Computed values

Formula	Space group	System	Method	Remark	Result	lab value
ordered Si0.5Sn0.5	Pmma	+1.5% biaxial strain in the (001) plane	RPBE	doubtful	DOS within ~0.2 eV of EF 0.056 states/eV per atom	-
Pd2Si	P6_3/mmc	at 3 GPa	DFT-PBE	-	DOS within ~0.2 eV of EF 0.459 states/eV per atom	-
TiMo2CN2	P-3m1	-	DFT-PBEsol	-	DOS within ~0.2 eV of EF 0.488 states/eV per atom; polarization-averaged intraband plasma energy 5.980 eV; in-plane Drude plasma frequency 6.632 eV; Drude plasma frequency for light polarized along c 4.394 eV; bulk resistivity × MFP, directional mean 7.796 10⁻¹⁶ Ω m²; ρ0λ within the basal plane 6.407 10⁻¹⁶ Ω m²	-
EuSrVO4	I4mm	-	DFT-PBEsol	doubtful	DOS within ~0.2 eV of EF 0.778 states/eV per atom; DOS spin polarization near EF 91.33 %	-
FeMn2CSn	P4/mmm	-	DFT (LDA)	-	DOS within ~0.2 eV of EF 1.034 states/eV per atom; DOS spin polarization near EF -41.88 %; maximum spin magnetic moment on a single atom 1.081 μB	-
Pd2GeIn	C222	at 10 GPa	PBEsol+SOC	-	DOS within ~0.2 eV of EF 0.465 states/eV per atom; Fermi-surface average of vF 5.944 10⁵ m/s	-
TaNbMo2P4	P3m1	+5.4% shear strain between [1-100] and [0001]	DFT-PBEsol	-	DOS within ~0.2 eV of EF 0.456 states/eV per atom; energy relative to the unstrained structure 26.37 meV atom⁻¹; stress in shear 10.35 GPa	-
Pd2Ni2GeSi	P-6m2	-	DFT (LDA)	-	DOS within ~0.2 eV of EF 0.563 states/eV per atom	-
Ta2Nb2CN3	I4/mmm	at 10 GPa	LAK	-	DOS within ~0.2 eV of EF 0.433 states/eV per atom	-
TiGeSi	C2/c	+1.6% biaxial strain in the (001) plane	DFT-PBEsol	-	DOS within ~0.2 eV of EF 0.357 states/eV per atom; energy relative to the unstrained structure 6.089 meV atom⁻¹; average in-plane stress (σxx + σyy)/2 (tensile > 0) 4.556 GPa	-
V2S5	Cmmm	started as P2/m	DFT (LDA)	-	DOS within ~0.2 eV of EF 0.584 states/eV per atom; DOS spin polarization near EF 13.47 %; maximum spin magnetic moment on a single atom 0.545 μB; structural energy difference relative to the Cmmm form -0.02 meV atom⁻¹	-
BAl2N2As	I-4m2	-	rev-vdW-DF2	-	DOS within ~0.2 eV of EF 0.265 states/eV per atom	-
SnMoSe4	P3m1	-	rev-vdW-DF2	doubtful	DOS within ~0.2 eV of EF 0.305 states/eV per atom	-
AgAs	P6_3/mmc	-	DFT-PBEsol	-	DOS within ~0.2 eV of EF 0.430 states/eV per atom; Fermi-surface average of vF 7.253 10⁵ m/s	-
ordered W0.5Mo0.5Si2	C2/m	-4.5% biaxial strain in the (001) plane	revPBE	-	DOS within ~0.2 eV of EF 0.111 states/eV per atom	-
BaMg2Pb	P4/mmm	-	WC	-	DOS within ~0.2 eV of EF 0.678 states/eV per atom; Fermi-surface average of vF 4.960 10⁵ m/s	-
ScNbGa2	Pmm2	-	DFT-PBEsol	-	DOS within ~0.2 eV of EF 0.700 states/eV per atom; Fermi-surface average of vF 3.050 10⁵ m/s	-
ordered TiTe0.25S0.75	P-6m2	-	PBE+U	-	DOS within ~0.2 eV of EF 0.583 states/eV per atom	-
BaZrAl8	C2/m	+3.6% uniaxial strain along [010]	DFT-PBEsol	-	DOS within ~0.2 eV of EF 0.392 states/eV per atom; σ_uniaxial (tensile > 0) 1.985 GPa	-
RuCuAg	I4mm	+1.5% biaxial strain in the (110) plane, other dimensions held	WC	-	DOS within ~0.2 eV of EF 0.919 states/eV per atom; Fermi-surface average of vF 3.849 10⁵ m/s	-
Ag2Cl3	R-3c	on the lattice of Ag2Br3	PBE+SOC	-	DOS within ~0.2 eV of EF 1.283 states/eV per atom	-
Ag2I3	R-3c	at 4.5 GPa	GFN1-xTB (tight binding)	-	DOS within ~0.2 eV of EF 0.782 states/eV per atom	-
ordered Zr0.5Ti0.5Ir2	F-43m	-	rev-vdW-DF2	-	DOS within ~0.2 eV of EF 1.077 states/eV per atom	-
ordered Hf0.5Ti0.5Si	Cmmm	-	DFT (r2SCAN)	-	DOS within ~0.2 eV of EF 0.493 states/eV per atom	-
CoPd	R-3m	+1.5% biaxial strain in the (10-10) plane, other dimensions held	DFT-PBEsol	-	DOS within ~0.2 eV of EF 1.145 states/eV per atom; Fermi-surface average of vF 3.460 10⁵ m/s; DOS spin polarization near EF -74.39 %; maximum spin magnetic moment on a single atom 2.009 μB; energy relative to the unstrained structure 8.471 meV atom⁻¹; average in-plane stress (σxx + σyy)/2 (tensile > 0) 6.730 GPa	unstrained CoPd (alloy, Fm-3m): ordered moment = 2 μB (for Co, neutron diffuse scattering)
WMo3N4	P2/m	-	DFT (LDA)	-	DOS within ~0.2 eV of EF 0.446 states/eV per atom	-
MnFeCo6	P4/mmm	on the lattice of MnFePt6	DFT-PBE	-	DOS within ~0.2 eV of EF 1.417 states/eV per atom; DOS spin polarization near EF -74.74 %; maximum spin magnetic moment on a single atom 3.735 μB	-
rocksalt LaTe	Fm-3m	-	DFT-PBEsol	-	DOS within ~0.2 eV of EF 0.678 states/eV per atom; Fermi-surface average of vF 6.548 10⁵ m/s	-
In2PBi	R3m	-	PW91	-	DOS within ~0.2 eV of EF 0.175 states/eV per atom; Fermi-surface average of vF 3.551 10⁵ m/s	-
Pt2PdRuGe2Si2	Pm	-	DFT (r2SCAN)	-	DOS within ~0.2 eV of EF 0.266 states/eV per atom	-
ZrVSi2	Pmmm	-	DFT-PBEsol	-	DOS within ~0.2 eV of EF 0.734 states/eV per atom; Fermi-surface average of vF 3.793 10⁵ m/s	-
CoFe4	Fmmm	-	r²SCAN+rVV10	-	DOS within ~0.2 eV of EF 0.445 states/eV per atom; DOS spin polarization near EF -43.86 %; maximum spin magnetic moment on a single atom 2.653 μB	-